Formula; Space group; System; Functional; Remark; Phonon-limited resistivity at 300 K [μΩ cm]; lab value
C54 TiSi2; Fddd; at 2 GPa; GGA-PBEsol; -; 10.4; TiSi2 (C54, Fddd) at ambient pressure: resistivity = 18 μΩ cm
Pt (platinum); -; +3% axial strain in the [110] direction; GGA-PBEsol; -; 8.2; unstrained Pt (face-centered cubic, Fm-3m): resistivity = 10.6 μΩ cm
ZrTi3N2; Amm2; -; GGA-PBEsol; -; 27.6; -
WC-type molybdenum monophosphide; -; under 6 GPa pressure; GGA-PBEsol; -; 9.4; -
ordered Ta0.5Nb0.5Si2; P4/mmm; -; GGA-PBEsol; -; 10.7; -
B2 rhodium aluminide; -; -1.5% axial strain in the [111] direction; GGA-PBEsol; -; 4.3; -
B2 IrAl; Pm-3m; under 6 GPa pressure; r2SCAN meta-GGA; -; 3.0; -
ordered W0.25Mo0.75; P4/mmm; at the lattice parameters of NbMo3; GGA-PBEsol; -; 6.0; -
hcp cadmium metal; P63/mmc; +1.5% [0001]/[11-20] shear strain; GGA-PBEsol; -; 8.1; unstrained Cd (P63/mmc): resistivity = 6.83 μΩ cm (273 K, electrodeposit)
face-centered cubic titanium; -; -; r2SCAN meta-GGA; -; 39.8; Ti (P63/mmc): resistivity = 42 μΩ cm (293 K, handbook value)
AlB2-type magnesium diboride; -; +0.8% axial strain in the [0001] direction; r2SCAN meta-GGA; -; 6.8; unstrained MgB2 (P6/mmm): resistivity = 16 μΩ cm (single crystal, 270 K, approximate)
V2WCN2; P3m1; -; GGA-PBEsol; doubtful; 30.6; -
SbIn; Pm-3m; at the lattice parameters of RhIn; r2SCAN meta-GGA; -; 2.8; -
Li; Im-3m; -; r2SCAN meta-GGA; -; 9.9; resistivity = 8.55 μΩ cm (DC)
Zr (zirconium); Fm-3m; -; GGA-PBEsol; doubtful; 30.8; Zr (P63/mmc): resistivity = 41 μΩ cm (293 K, soft)
AlB2-type titanium diboride; -; -4.5% biaxial strain parallel to (0001), zero out-of-plane strain; r2SCAN meta-GGA; -; 4.2; unstrained TiB2 (P6/mmm): resistivity = 7.4 μΩ cm (polycrystal, 99% dense, 298 K, four-point ac impedance)
B2 CaPd; -; -; GGA-PBEsol; -; 7.9; -
C15 ZrMo2; Fd-3m; -2.4% biaxial strain in the (001) plane; GGA-PBEsol; -; 12.7; -
Os; P63/mmc; at 1.5 GPa; r2SCAN meta-GGA; -; 7.2; Os (P63/mmc) at ambient pressure: resistivity = 9.1 μΩ cm (295 K, residual resistivity subtracted)
Pt2Si (diplatinum silicide); I4/mmm; -; GGA-PBEsol; -; 4.2; Pt2Si (I4/mmm): resistivity = 35.2 μΩ cm (film, 295 K, four-point probe)
C15 yttrium dialuminide; -; -; r2SCAN meta-GGA; -; 28.8; -
O1-lithium titanium disulfide; -; -; r2SCAN meta-GGA; doubtful; 131.9; -
B2 YZn; Pm-3m; (001)-plane biaxial strain: -1%; r2SCAN meta-GGA; -; 41.9; unstrained YZn (β' (ordered beta-brass type), Pm-3m): resistivity = 30 μΩ cm (single crystal, 298 K, approximate value)
W; Im-3m; -; GGA-PBEsol; doubtful; 5.2; resistivity = 5.51 μΩ cm (wire-table value)
PtCu3; Pm-3m; (111)-plane biaxial strain: -0.75%; GGA-PBEsol; doubtful; 3.3; unstrained PtCu3 (ordered L1_2, Pm-3m): resistivity = 2.7 μΩ cm (298 K, phonon part only, residual resistivity subtracted)
TaWGe4; P4/mmm; on the lattice of TaWSi4; GGA-PBEsol; -; 12.1; -
VNbCO; P3m1; -; GGA-PBEsol; -; 35.3; -
D022 niobium trialuminide; I4/mmm; +2% axial strain in the [110] direction; GGA-PBEsol; doubtful; 23.9; -
TiW3; P4/mmm; -; r2SCAN meta-GGA; -; 7.3; -
ordered Nb0.5Ta0.5Mo; Cmmm; -; GGA-PBEsol; -; 5.5; -
LaH; P63/mmc; -; r2SCAN meta-GGA; -; 49.2; -
ordered Hf0.25Zr0.75N; P-6m2; -; GGA-PBEsol; -; 14.4; -